Calculated properties

We ran MACE-MPA-0 (machine-learned potential) on a V_La^0 center in PtZnLa2O6 (space group R-3) (30-atom cell, from the pure elements) and found that its defect formation enthalpy ΔH_f is 9.89 eV.
We ran HSE06+D3(BJ) on TaZr2Se6 (space group C2/m) (remark: doubtful: it includes the strain energy of another functional's geometry) and found that its ΔE_f is -1.27 eV per atom.
We ran PBEsol on Sn2Mg5SrO (space group Cm) and found that its ΔE_f is -0.68 eV per atom.
When a Ru_Ti center in tetragonal TiSrO3 (space group I4/mcm) (1 in 8) is calculated with HSE06 (remark: doubtful), the calculated widest DOS gap near the Fermi level E_F is 1.292 eV. As measured, undoped TiSrO3 (perovskite, I4/mcm) has a band gap of 3.22 eV (single crystal, 8 K, photoluminescence).
We ran PBEsol on Ag2Pt3 (space group R-3m) and found that its C33 is 310.6 GPa, its C44 is 40.93 GPa, its Voigt-Reuss-Hill Poisson ratio ν_VRH is 0.359, its polycrystalline P-wave velocity is 4.199 km/s, its S-wave velocity of the polycrystalline material is 1.969 km/s and its Debye temperature derived from elastic moduli is 264.7 K.
We ran PBEsol+DMFT on a Be_Mg center (site 1 of 2) in InMoMg2O6 (space group R3) (1 in 8) and found that its largest long-lived d-shell local moment in the paramagnetic state is 0.890 μB and its largest instantaneous d-shell moment m_inst is 1.635 μB.
When PdTa2C (space group R-3m) is calculated with r2SCAN, the a-axis length is 3.081 Å and the unit-cell parameter c is 20.69 Å.
When a thin film exposing the (11-20) face of Zn6Ir2Mg (about 7 Å thick ({10-10} on the underlying hexagonal axes), with Ag for the outermost Zn) is calculated with PBEsol, the DOS within ~0.2 eV of E_F is 0.407 states/eV per atom.
We ran PBEsol+DMFT on a Ta_Nb^0 center (site 1 of 3) in Nb7Ta (space group I4/mmm) (32-atom cell) and found that its largest long-lived d-shell local moment in the paramagnetic state is 0.146 μB and its largest instantaneous d-shell moment m_inst is 1.744 μB.
When TiZr2C2 (space group C2/m) is calculated with PET-OMat-S (machine-learned potential), the ΔE_f is -0.76 eV per atom.
We ran rSCAN on Ta3AlB8 (space group P6/mmm) (remark: doubtful: the average over energy may be far from the value at the Fermi level itself, and can even change the other way) and found that its DOS within ~0.4 eV of E_F is 0.227 states/eV per atom.
We ran HSE06 on a (101)-oriented surface of CoCu2Br4 (space group I-42m) (14.8 Å film) and found that its magnetic moment is 0.43 μ_B/atom.